* β-ZrNCl, two-dimensional (2D) nanosheet, 1-layer slab: HSEsol theoretical bandgap energy 2.89 eV [measured: bulk ZrNCl (R-3m): band gap = 2.5 eV]
* rhombohedral Ag3AuS2 (0001) [R32], film 5.5 angstroms in thickness: LDA theoretical bandgap energy 0.35 eV
* orthorhombic BaSi (100) [Cmcm], film 9.9 angstroms in thickness: SCAN theoretical bandgap energy 0.00 eV
* In2Si2O7 [C2/m]: PBEsol theoretical bandgap energy 2.85 eV
* SnGeH, two-dimensional (2D) nanosheet: PBE theoretical bandgap energy 0.56 eV
* cubic AuSn2 (111) [Fm-3m], film 11.6 angstroms in thickness: LDA theoretical bandgap energy 0.00 eV [measured: bulk AuSn2 (Pbca): band gap = 0 eV (a metal, no gap)]
* SiO2, (001) film, about 9 Å thick, with Te for the outermost O: rev-vdW-DF2 theoretical bandgap energy 1.49 eV
* tetragonal AlPO4 [I-4]: HSE06@PBE theoretical bandgap energy 7.56 eV [measured: AlPO4 (phase not stated): optical gap = 8.1 eV]
* RhCo [P-6m2], (11-20) surface, 5.2 Å film: PBE theoretical bandgap energy 0.00 eV
* orthorhombic Zr3CN2 (010) [Immm], film 6.9 angstroms in thickness: optB88-vdW theoretical bandgap energy 0.00 eV
* β-Sn [I41/amd], (001) surface, 8.7 Å film: PBEsol theoretical bandgap energy 0.00 eV [measured: bulk Sn (I41/amd): band gap = 0 eV (a metal, no gap)]
* B2 CsCl (110), film 5.7 angstroms in thickness: HSE06@PBE theoretical bandgap energy 5.60 eV [measured: bulk CsCl (Pm-3m): band gap = 8.3 eV]
* monoclinic PbSi5GeC5 [Cm]: rSCAN theoretical bandgap energy 0.00 eV
* HP3-SiS2 (110), film 13.6 angstroms in thickness: LDA theoretical bandgap energy 2.35 eV
* rock-salt SnAs [Fm-3m], (110) surface, 10.1 Å film: PBEsol theoretical bandgap energy 0.00 eV
* trigonal HfTa2C3 (10-10) [P-3m1], film 11.1 angstroms in thickness: r²SCAN theoretical bandgap energy 0.00 eV